Simulation summary

- V11MgLi9Na2SiO36 in #1: r²SCAN density 2.97 g/cm³, energy above competing phases 23 meV/atom, cohesive energy 5.48 eV/atom
- Ti11Ba4O26 in #1: r²SCAN calculated band gap 3.03 eV
- Sc2Ni4Al3 in Cmce: r²SCAN volume 14.3 Å³/atom
- ZnCdMg2Te4 in #111: r2SCAN+rVV10 density 4.73 g/cm³, energy above competing phases 14 meV/atom, cohesive energy 2.85 eV/atom
- MnHgTe2 in #115: r2SCAN+rVV10 magnetic moment 0.00 μB/atom
- OsNiSb4 in #14: r²SCAN magnetic moment 0.00 μB/atom
- Na2CaCl4 in Pbam: a hybrid's calculation of manganese's light (HSE06 ΔSCF on r2SCAN+U's structure, scaled to measurement) energy of Mn²⁺'s emission 2.05 eV
- Cd4B6O13 in #217: HSE magnetic moment 0.00 μB/atom
- AlFeN2 in #156: r²SCAN magnetic moment 0.00 μB/atom
- BeAg11Mg4 in #139: r²SCAN formation energy -0.07 eV/atom
- GaCsGe4Se10 in #82: the study of doping limits (r2SCAN+rVV10, against HSE06's band edges) p-type doping limit above the valence-band top 1.48 eV, n-type doping limit below the conduction-band bottom 1.07 eV, lower doping limit 1.07 eV
- ZnCo2Fe in #225, (210) surface: r²SCAN work function 4.35 eV
- In20Nb7Zr in #25: r²SCAN density 8.23 g/cm³, energy above competing phases 1 meV/atom, cohesive energy 3.69 eV/atom, states at Fermi level 0.46 per eV per atom
- AlMoSi in #43: r²SCAN spin polarisation of the current, negative for the minority spin 0.00 %, lowest plasma frequency of any direction 1.67 eV, highest plasma frequency of any direction 2.45 eV, resistivity times mean free path 31.5 10⁻¹⁶ Ω m², resistivity times mean free path, along the best axis 24.1 10⁻¹⁶ Ω m², resistivity times mean free path, along the worst axis 48.9 10⁻¹⁶ Ω m²
- Ta7IrYK7O24 in #1: r2SCANh magnetic moment 0.00 μB/atom
- Hf2TaMoC4 in P63/mmc: r²SCAN formation energy -0.78 eV/atom
- Ti3V3Ni16Si7 in Fmm2: r²SCAN density 7.07 g/cm³, energy above competing phases -3 meV/atom, cohesive energy 5.26 eV/atom, states at Fermi level 0.66 per eV per atom
- tin(IV) oxide (SnO2) in #60: r²SCAN density 6.95 g/cm³, energy above competing phases 11 meV/atom, cohesive energy 4.84 eV/atom [experiment: SnO2 (P42/mnm): cohesive energy = 1381.1 kJ/mol (atomisation enthalpy at 298 K); SnO2 (tetragonal, P42/mnm): density = 7 g/cm³]
- L12 CrPt3 in Pm-3m: r²SCAN bulk modulus 237 GPa
- GaRu2Er3Ge2 in #36, (010) surface: RPBE adsorption energy of whole N2 in RPBE -0.57 eV
- theta-CuAl2 in I4/mcm: GGA-PBEsol density 4.50 g/cm³, energy above competing phases 9 meV/atom, states at Fermi level 0.35 per eV per atom [experiment: density = 4.36 g/cm³ (θ)]
- Ta5Mo10ZnGe5C12 in P31m: r²SCAN magnetic moment 0.00 μB/atom
- TiBe4N4 in #15: r²SCAN shear modulus 146 GPa, Young's modulus 358 GPa
- As2S3 in Ia-3, (111) surface: r2SCAN+rVV10 surface energy 0.34 J/m2